DFT results

rev-vdW-DF2 gives Hf2SnS3Se3 in P3m1 a volume of 24 Å³/atom.
WC predicts that MnPt<sub>7</sub> in R-3m, no. 166 has a net spin moment of 0.0 μ_B/atom.
PBEsol+SOC predicts that Fe2AgGa3 in P4/mmm has a net spin moment of 0.1 μ_B/atom.
PBEsol+SOC gives LuB<sub>12</sub> in Fm-3m, no. 225 an electronic density of states near the Fermi level (within about 0.4 eV) of 0.074 states/eV per atom.
r²SCAN gives SnPb<sub>5</sub>S<sub>6</sub> in P2/m, no. 10 a theoretical density of 7.086 g/cm3, a mean nearest-neighbour distance of 2.959 angstrom, a unit-cell edge length a of 7.285 angstrom, a cell length b of 4.206 angstrom, a c of 10.30 angstrom and a lattice angle β of the conventional cell of 90.01 deg.
G0W0+BSE gives Ba2BiTaO6 in R-3 a median of the optical transition energies of 6.106 eV.
r²SCAN gives InGa<sub>2</sub>TiP<sub>4</sub> in P-42m, no. 111 (lattice parameters set to InGa<sub>2</sub>AlP<sub>4</sub> values) a mean nearest-neighbour distance of 2.387 angstrom and a Ti-site bond length averaged over the 4 nearest neighbours of 2.411 angstrom.
LAK gives Ru2BiO6 in P-31m (remark: doubtful: it includes the strain energy of another functional's geometry) a formation energy from the elements of -1.2 eV per atom.
r²SCAN gives Fr<sub>2</sub>Ni<sub>2</sub>Br<sub>3</sub>Cl<sub>3</sub> in R-3m, no. 166 a net spin moment of 0.4 μ_B/atom.
OFR2 gives CoIn2 in Fm-3m (on the lattice of PdIn2) an electronic density of states near the Fermi level (within about 0.2 eV) of 0.894 states/eV per atom, a mean Fermi speed of 4.693 10⁵ m/s, a degree of spin polarisation around E<sub>F</sub> of -5.29 % and a max. atomic spin moment m<sub>s</sub> of 0.124 μ_B.
HSE06 predicts that AgAlSe<sub>2</sub> in P-4m2, no. 115 (remark: doubtful: it includes the strain energy of another functional's geometry) has a total energy with respect to the I-42d-ordered phase of 36.11 meV atom⁻¹.
r2SCAN+D3(BJ) predicts that AlPGeS in P3m1, no. 156 (lattice parameters set to AlPSiS values) has a bulk modulus of 44 GPa.
HSE06 predicts that NiAg<sub>2</sub>CuIn<sub>2</sub> in P3m1, no. 156 (biaxial ε<sub>∥</sub> = -4.5%, (0001) plane) has an electronic density of states near the Fermi level (within about 0.2 eV) of 0.227 states/eV per atom.
HSE06 predicts that η-Mn<sub>3</sub>N<sub>2</sub> in I4/mmm, no. 139 (opposite spins on successive (100) layers) has a calculated band gap of 0.0 eV.
PBEsol gives Ti<sub>2</sub>V<sub>3</sub>Rh in R-3m, no. 166 a formation energy from the elements of -0.3 eV per atom.
PET-OMAD-S (machine-learned potential) gives Nb3WS6 in R3 an elastic constant C<sub>44</sub> of 123.8 GPa, a Poisson's ratio (Voigt–Reuss–Hill average) of 0.259, a longitudinal wave velocity of the polycrystalline aggregate of 6.130 km s⁻¹, a polycrystalline shear wave velocity of 3.494 km s⁻¹ and a Debye temperature from elastic constants of 448.4 K.
MS1 predicts that BaCaHf<sub>2</sub>O<sub>6</sub> in Fm-3m, no. 225 has a formation energy from the elements of -3.4 eV per atom.
PBEsol predicts that AuHg<sub>2</sub>InS<sub>4</sub> in Pmn2<sub>1</sub>, no. 31 has a lowest zone-center optical phonon frequency (negative if imaginary) of 18.69 cm-1.
vdW-DF2 predicts that In<sub>2</sub>GeTe in I-42d, no. 122 (remark: doubtful: it includes the strain energy of another functional's geometry) has a formation energy from the elements of -0.1 eV per atom.
rVV10 gives C<sub>6</sub>H<sub>5</sub>FN<sub>2</sub>O<sub>2</sub> in P2<sub>1</sub>/c, no. 14 a formation energy from the elements of -0.2 eV per atom.
PBEsol gives Li<sub>2</sub>MgSiS<sub>4</sub> in I-4, no. 82 (biaxial ε<sub>∥</sub> = +2%, (001) plane) a volume of 20 Å³/atom.
GW (G0W0 from PBEsol) predicts that Mg<sub>2</sub>Ti<sub>2</sub>Ir<sub>2</sub>InAl in P-4m2, no. 115 (biaxial ε<sub>∥</sub> = -0.5%, (001) plane) has a strong optical absorption onset E<sub>onset</sub> at 10 μm⁻¹ of 1.674 eV, a spectral reflectance at 589 nm of 56.32 %, a refractive index at 589 nm of 6.112, an extinction coefficient k at 589 nm of 2.321, a refractive index at 193 nm of 1.474 and an extinction coefficient k at 193 nm of 2.439.
PBEsol gives Ag<sub>3</sub>Pt<sub>3</sub>NiSn in Amm2, no. 38 an electronic density of states near the Fermi level (within about 0.2 eV) of 0.535 states/eV per atom.
HSE06 gives Na<sub>5</sub>CuO<sub>2</sub>Te in P4/mmm, no. 123 (+1.2% shear deformation between [100] and [001]) a mean nearest-neighbour distance of 2.273 angstrom, a shortest bond length from Na to its first coordination sphere of 2.364 angstrom and a longest center-to-vertex distance in the Na coordination polyhedron of 2.417 angstrom.
GW (G0W0 from HSE06) gives Ca<sub>5</sub>Bi<sub>2</sub>O<sub>2</sub> in P4/mmm, no. 123 (biaxial ε<sub>∥</sub> = +1.2%, (001) plane) a calculated minimum direct energy gap of 2.119 eV and a median of the optical transition energies of 5.189 eV.
r²SCAN gives Zn<sub>2</sub>TeSO<sub>8</sub> in P-4m2, no. 115 (remark: doubtful) a hole eff. mass (directional harmonic avg.) of 3.334 m_e.
PBEsol predicts that Co<sub>2</sub>NiGa in P4/mmm, no. 123 (lattice parameters set to Pt<sub>2</sub>NiGa values) has an elastic constant C<sub>33</sub> of 68.21 GPa, an elastic constant C<sub>44</sub> of 62.84 GPa and a max. atomic spin moment m<sub>s</sub> of 1.441 μ_B.
PET-OMAD-S (machine-learned potential) predicts that monteponite (CdO) (+0.75% [001] uniaxial strain) has a volume of 13 Å³/atom. Measurements on unstrained CdO (Fm-3m) find a volume of 12.95 Å³/atom (diffraction).
PBE+U gives EuCu<sub>4</sub>Al<sub>8</sub> in I4/mmm, no. 139 a volume of 16 Å³/atom.
HSE06+D3(BJ) predicts that C<sub>26</sub>H<sub>12</sub>F<sub>6</sub>N<sub>2</sub>S<sub>4</sub> in P-1, no. 2 has a calculated minimum direct energy gap of 2.094 eV and a hole eff. mass (directional harmonic avg.) of 5.547 m_e.
r²SCAN gives ScZrP<sub>2</sub> in Imma, no. 74 a theoretical density of 4.420 g/cm3, a mean nearest-neighbour distance of 2.648 angstrom, a unit-cell edge length a of 7.488 angstrom, a cell length b of 10.60 angstrom and a c of 7.499 angstrom.
MACE-MPA-0 (machine-learned potential) predicts that HfZrLiCuSn<sub>4</sub> in Pmm2, no. 25 has a volume of 20 Å³/atom.